Formula & Symmetry & System & Functional & Remark & Result & measured \\
\hline
LuScTa2O8 & C2 & - & GGA-PBE & - & atomic volume 11.7 Å³/atom & - \\
WNbSSe$_3$ & #156 & -2% (0001) biaxial strain & PBE+D3(BJ) & - & out-of-plane strain normal to (0001) 0.762 % & - \\
NiWO4 & P2/c & - & BLYP & - & highest spin moment of any atom 1.554 μ_B & ordered moment 2.25 μB (for Ni, by neutron diffraction, on a single crystal) \\
Al$_3$PAsSb & #156 & - & r²SCAN & - & calculated band-gap energy 0.79 eV & - \\
Ga$_2$AsCl & #31 & -2% (001) biaxial strain & PET-MAD-S 1.6 (machine-learned potential) & without LO-TO splitting & ω$_{max}$(Γ) 301 1/cm & - \\
InBNAs & #160 & - & PET-OMat-S (machine-learned potential) & - & frequency of the lowest Γ-point optical mode (negative values denote imaginary frequencies) 96.75 1/cm & - \\
Ga3AlAs4 & P3m1 & +0.75% uniaxial strain along [0001] & GGA-PBEsol & - & frequency of the lowest Γ-point optical mode (negative values denote imaginary frequencies) 47.48 1/cm & - \\
rock-salt TiN & Fm-3m & +0.5% uniaxial strain along [001] & LDA & - & mean density of states in a window of roughly ±0.2 eV centred on E$_F$ 0.399 states/eV per atom; avg. Fermi velocity v$_F$ 7.337 10⁵ m/s; E$_{strain}$ 0.466 meV/atom; uniaxial tensile stress (negative in compression) 2.944 GPa & - \\